Calculated properties

We ran LDA on SnMoTe4 (space group P2_1/m, No. 11) (at 4 GPa) and found that its mean density of states in a window of roughly ±0.4 eV centred on E_F is 0.479 states/eV per atom. When Mo6O (space group P-31m, No. 162) is calculated with CHGNet 0.3.0 (machine-learned potential), the lowest optical phonon frequency at Γ (imaginary shown as negative) is -115.1 1/cm. When B5NP4 (space group Cm, No. 8) is calculated with HSE06@PBE, the calculated E_g is 1.58 eV. When InAlAsBi (space group R3m) is calculated with PBE (remark: doubtful), the C44 is 19.82 GPa, the Hill-averaged Poisson ratio is 0.279, the polycrystalline longitudinal sound velocity is 3.584 km/s, the v_t (polycrystal) is 1.984 km/s and the θ_D from elastic constants is 208.8 K. When V2O2Se (space group I4_1md, No. 109) is calculated with r2SCAN, the total magnetic moment per atom is 0.62 μ_B/atom. When CsCl-type KCl is calculated with PBEsol+D3, the atomic volume is 25.3 Å³ per atom. When KCl (Fm-3m) is measured, the volume is 30.94 Å³/atom (diffraction). When MgZnSi (space group P-6m2, No. 187) is calculated with PET-MAD-S 1.6 (machine-learned potential) (remark: doubtful: it relaxed to a cell whose proportions differ from the given one's by over 8%), the atomic volume is 18.0 Å³ per atom. We ran r2SCAN on ordered Mg0.2Zn0.8O (space group C2/m, No. 12) (-1.5% biaxial strain in the (001) plane, other dimensions held) (remark: without LO-TO splitting) and found that its highest-frequency Γ mode without LO–TO splitting is 547 1/cm. We ran PBEsol on Hf2TiO6 (space group P-3m1) (on the lattice of Hf2ZrO6) and found that its conduction-band effective mass is 2.16 mₑ. We ran LDA on MgCrPBr (space group Pmm2) and found that its atomic volume is 23.6 Å³ per atom. When HfZr2O6 (space group C2, No. 5) (+2.4% uniaxial strain along [100]) is calculated with PBEsol, the a-axis lattice constant is 10.92 angstrom, the unit-cell edge length b is 6.148 angstrom, the unit cell dimension c is 6.695 angstrom, the density is 3.375 g cm⁻³, the mean distance to the closest neighbouring atom is 1.947 angstrom and the distance from oxygen to the closest atom in its first coordination shell is 1.940 angstrom. We ran r2SCAN on ordered Sn0.2Ge0.8Te (space group Cm, No. 8) and found that its a-axis lattice constant is 7.355 angstrom, its unit-cell edge length b is 21.26 angstrom, its unit cell dimension c is 4.443 angstrom, its density is 5.976 g cm⁻³, its mean distance to the closest neighbouring atom is 2.837 angstrom and its lattice angle β of the conventional cell is 123.1 °. We ran LDA on a sheet of BAs and found that its EA is 4.39 eV. We ran PBE on CaMgNH (space group I4_1md, No. 109) and found that its ΔE relative to the I-4m2 configuration is -19.41 meV atom⁻¹. When a nanosheet of MoSeTe is calculated with PBE+SOC (remark: doubtful: so small a gap may close between the k-points), the calculated E_g is 0.02 eV. We ran PBEsol on Fe4Co3Ni (space group Pmm2) (-2% biaxial strain in the (010) plane) (remark: doubtful) and found that its mean density of states in a window of roughly ±0.2 eV centred on E_F is 1.441 states/eV per atom, its spin polarization near E_F is 27.42 %, its largest single-site spin moment (m_max) is 2.112 μ_B, its strain energy is -2.234 meV atom⁻¹ and its average in-plane normal stress (+ tensile, − compressive) is -6.579 GPa. When Sn2SSe (space group R-3m) is calculated with r2SCAN+rVV10, the atomic volume is 25.5 Å³ per atom. We ran PBEsol on tetragonal CsAuCl3 perovskite (+2.4% uniaxial strain along [001], other dimensions held) (remark: without LO-TO splitting) and found that its highest-frequency Γ mode without LO–TO splitting is 327 1/cm. We ran r2SCAN on Ag3NbS4 (space group P-43m) and found that its lowest optical phonon frequency at Γ (imaginary shown as negative) is 42.31 1/cm. When ordered GaTe0.5S0.5 (space group P-6m2, No. 187) (-0.75% biaxial strain in the (0001) plane) is calculated with HSE06, the calculated E_g^dir is 0.692 eV. We ran PBEsol on Sr3CoIrO6 (space group R-3c, No. 167) (+1.5% biaxial strain in the (0001) plane) and found that its mean density of states in a window of roughly ±0.4 eV centred on E_F is 0.468 states/eV per atom, its spin polarization near E_F is -56.34 %, its largest single-site spin moment (m_max) is 2.608 μ_B, its strain energy is 4.224 meV atom⁻¹ and its average in-plane normal stress (+ tensile, − compressive) is 3.565 GPa. When unstrained Sr3CoIrO6 (R-3c) is measured, the ordered moment is 3.6 μB (for Co, 4 K, neutron powder diffraction). We ran r2SCAN on LuVIn (space group Fmm2, No. 42) and found that its total magnetic moment per atom is 0.00 μ_B/atom. We ran HSE06 on GeTiO4 (space group P6_3, No. 173) and found that its calculated E_g is 6.08 eV. We ran r2SCAN on Pd2Si (space group P6_3/mmc, No. 194) (at 1.5 GPa) and found that its atomic volume is 14.0 Å³ per atom. In the lab, Pd2Si (P-62m) at ambient pressure shows a volume of 13.94 Å³/atom (diffraction). We ran PBEsol+U on MgHgZnTe3 (space group Imm2, No. 44) and found that its harmonic mean of the directional hole effective masses is 0.178 mₑ. We ran PBE on La3Tl (space group Pm-3m, No. 221) and found that its calculated E_g is 0.00 eV. Measurements on it find a band gap of 0 eV (L1_2, AuCu3 type, a metal, no gap). When elpasolite Cs2LiYCl6 (space group Fm-3m, No. 225) (-2.4% uniaxial strain along [001]) is calculated with HSE06@PBE, the calculated E_g is 6.52 eV. In the lab, unstrained Cs2LiYCl6 (Fm-3m) shows a band gap of 7.5 eV (estimate from optical spectroscopy). When Fe2Ni2SiP (space group Pmc2_1, No. 26) is calculated with PBE, the atomic volume is 11.1 Å³ per atom. We ran GW (G0W0@PBEsol) on AlBNP (space group P3m1, No. 156) (-1% biaxial strain in the (0001) plane) and found that its calculated E_g is 1.90 eV. We ran PBE on InAl2N3 (space group Immm, No. 71) (remark: doubtful; without LO-TO splitting) and found that its highest-frequency Γ mode without LO–TO splitting is 646 1/cm. When Pb5S4Se (space group I-4m2) is calculated with B3LYP, the calculated E_g is 1.54 eV. When W3AlC2 (space group P6_3/mmc, No. 194) is calculated with r2SCAN, the mean density of states in a window of roughly ±0.4 eV centred on E_F is 0.656 states/eV per atom.